Sr2NF (Fd-3m): theory against experiment

Lattice constant a. Calculations give 10.64 Å with r²SCAN and 10.66 Å with HSE06. Experiment gives 10.692 Å (single crystal, single-crystal X-ray diffraction) and 10.765 Å (single crystal, single-crystal X-ray diffraction).